Computed values

Al$_{2}$BaHfO$_{6}$ (No. 44)
functional: GGA-PBEsol
orientationally averaged effective hole mass (harmonic average): 1.095 m0

InLaN$_{3}$Sc (No. 44)
functional: PET-OMAD-S (machine-learned potential)
remark: doubtful: it relaxed to a cell whose proportions differ from the given one's by over 8%
E$_{form}$: -0.9 eV per atom

Ca2ScNbO6 (P4/mmm)
functional: DFT-LDA
remark: doubtful: it includes the strain energy of another functional's geometry
E$_{form}$: -3.4 eV per atom

HfN$_{3}$Ti$_{2}$ (No. 164)
functional: r²SCAN
E$_{form}$: -2.0 eV per atom

GdRh$_{5}$ (No. 191)
functional: GGA-PBEsol
calculated E$_{gap}$: 0.0 eV

HoNiP (No. 109)
functional: GGA-PBE
mean atomic volume: 17 Å³/atom

MnZn (Pm-3m)
functional: r²SCAN
remark: doubtful
average band velocity magnitude at E$_{F}$: 6.378 10⁵ m/s

BiCuO$_{4}$Sm (No. 107)
functional: GGA-PBE
crystallographic density D$_{x}$: 8.256 g/cm^3
mean distance to the closest neighbouring atom: 2.166 angstrom
lattice constant a: 3.934 angstrom
lattice parameter c: 12.65 angstrom
average of the 4 shortest interatomic distances from the Bi site: 2.275 angstrom

MoN$_{2}$Ti (No. 187), -1% biaxial strain parallel to (0001)
functional: GGA-PBEsol
mean atomic volume: 10 Å³/atom

WMoSe4, sheet
functional: HSE03
IP: 5.5 eV

B2 CsH
functional: revPBE
orientationally averaged effective hole mass (harmonic average): 0.539 m0

Ga2AlAs3 (C2221)
functional: PBE+D3(BJ)
E$_{form}$: -0.4 eV per atom

Al$_{2}$As$_{4}$BGa (No. 111)
functional: DFT-LDA
mean atomic volume: 20 Å³/atom

cubic perovskite Br$_{3}$KPb (No. 221)
functional: GGA-PBEsol
isotropic shear modulus μ (Hill approximation): 7.72 GPa
Young's modulus E in the Hill approximation: 20.70 GPa
elastic stiffness c11: 53.00 GPa
elastic stiffness c12: 5.85 GPa
elastic stiffness c44: 2.81 GPa

MgO$_{2}$Zn (No. 8), +4.5% [010] uniaxial strain, lateral dimensions fixed
functional: rigid-ion Morse (force field)
strain-induced change in total energy: 14.41 meV/atom
uniaxial stress (tension positive): 8.393 GPa

Ge$_{3}$Pb (No. 115)
functional: r2SCAN+rVV10
mean atomic volume: 27 Å³/atom

MgO$_{2}$Pb (No. 129)
functional: MACE-MPA-0 (machine-learned potential)
remark: doubtful: it relaxed to a cell whose proportions differ from the given one's by over 8%
isotropic shear modulus μ (Hill approximation): 15.78 GPa
Young's modulus E in the Hill approximation: 38.71 GPa
elastic stiffness c11: 151.3 GPa
elastic stiffness c12: -0.62 GPa
elastic stiffness c13: -2.17 GPa
elastic stiffness c33: 16.49 GPa

OsSe$_{2}$ (No. 58)
functional: GGA-PBE
remark: without LO-TO splitting
highest optical phonon frequency at Γ: 294 cm⁻¹

Zn2Cd3Sn3O8 (P4mm), at 4 GPa
functional: PBE+D3(BJ)
average DOS within approximately ±0.4 eV of the Fermi level: 0.211 states/eV per atom

NaReS4 (I41/amd)
functional: GGA-PBE
E$_{form}$: -0.4 eV per atom

AuAlO2 (R-3m), at 6 GPa
functional: GGA-PBE
lattice constant a: 2.839 angstrom
lattice parameter c: 18.66 angstrom
crystallographic density D$_{x}$: 9.788 g/cm^3
mean distance to the closest neighbouring atom: 2.103 angstrom
shortest O–X distance (X in the first shell): 1.905 angstrom
maximum distance from O to its first-shell neighbors: 1.905 angstrom

S$_{2}$W, atomically thin sheet, uniaxial strain of +3.2% in the sheet plane, transverse to the shortest primitive vector, no Poisson relaxation
functional: PET-OMat-S (machine-learned potential)
remark: without LO-TO splitting
highest optical phonon frequency at Γ: 419 cm⁻¹

HgSe$_{2}$Sn (No. 8), -0.5% biaxial strain parallel to (001)
functional: PBE+D3(BJ)
mean atomic volume: 26 Å³/atom

cuprite Cu$_{2}$O
functional: PBEsol+D3(BJ)
orientationally averaged effective hole mass (harmonic average): 0.316 m0
experiment: hole mass = 0.58 m_e (cuprite)

AlAsFeMn (No. 4), +2% [100] uniaxial strain, lateral dimensions fixed
functional: LAK
average DOS within approximately ±0.2 eV of the Fermi level: 0.434 states/eV per atom
spin polarization near E$_{F}$: -7.75 %
maximum atom-resolved spin moment: 2.908 Bohr magnetons

AsIn$_{3}$NP (No. 44)
functional: PET-MAD-S 1.6 (machine-learned potential)
Debye temperature Θ$_{D}$ from the average sound velocity: 286.4 K

Co$_{2}$FP (No. 166), pressure: 2 GPa
functional: DFT-LDA
average DOS within approximately ±0.2 eV of the Fermi level: 0.680 states/eV per atom
average band velocity magnitude at E$_{F}$: 2.739 10⁵ m/s

BaGa2ZrO6 (P4/mmm), on the lattice of BaAl2ZrO6
functional: GGA-PBE
conduction-band effective mass: 0.58 m0

Al$_{2}$InN$_{5}$Sc$_{2}$ (No. 166)
functional: GGA-PBEsol
K$_{0}$: 221 GPa

CuSn$_{3}$ (No. 221)
functional: GGA-PBEsol
E$_{form}$: 0.2 eV per atom

Al$_{2}$NiRh (No. 123)
functional: SevenNet-0 (machine-learned potential)
isotropic shear modulus μ (Hill approximation): 34.47 GPa
Young's modulus E in the Hill approximation: 97.12 GPa
elastic stiffness c11: 194.9 GPa
elastic stiffness c12: 171.8 GPa
elastic stiffness c13: 162.1 GPa
elastic stiffness c33: 219.4 GPa

AlMo$_{3}$ (No. 225)
functional: GGA-PBEsol
crystallographic density D$_{x}$: 8.674 g/cm^3
mean distance to the closest neighbouring atom: 2.695 angstrom
lattice constant a: 6.224 angstrom
average of the 8 shortest interatomic distances from the Mo site: 2.695 angstrom
experiment: AlMo3 (Pm-3n): density = 8.2 g/cm³